{"compound": "Na2PO3", "space_group": "C2/m", "method": "hybrid DFT (HSE06)", "calculated electronic band gap [eV]": 6.10}
{"compound": "Mn5SiC", "space_group": "Cmcm", "method": "DFT (r2SCAN)", "maximum on-site magnetic moment [μ_B]": 3.68, "spontaneous magnetization [T]": 0.80, "absolute spin polarisation at the Fermi level [%]": 24, "energy gain of the FM state over the most stable alternative spin configuration [meV per magnetic atom]": -121, "experiment": "Mn5SiC (Cmc21): ordered moment 2.42 μB (for Mn, the largest of six sites, at 4 K, by neutron diffraction, on a powder), net moment 0.3 μB/atom (at 3 K, by magnetisation measurements, on a powder)"}
{"compound": "TmNi3BeB", "space_group": "P6/mmm", "method": "DFT-PBE", "volume per atom [Å^3/atom]": 11.7}
{"compound": "NaCuZr2S5", "space_group": "C2/m", "method": "hybrid DFT (HSE06)", "calculated electronic band gap [eV]": 1.39}
{"compound": "(SCl3)(SO3Cl)", "space_group": "P3m1", "method": "r²SCAN+D4", "density [g/cm³]": 1.97}
{"compound": "Rb2TiTeSe2", "space_group": "Cmcm", "method": "HSEsol", "net magnetic moment μ [μ_B/atom]": 0.00}
{"compound": "Rb2CrCl6", "space_group": "Fm-3m", "method": "r²SCAN+U+rVV10", "net magnetic moment μ [μ_B/atom]": 0.22}
{"compound": "RbOsCl6", "space_group": "F-43m", "system": "spins: c", "method": "r²SCAN with spin-orbit coupling", "E_inv (r2SCAN, negative for inverted bands) [eV]": 1.13}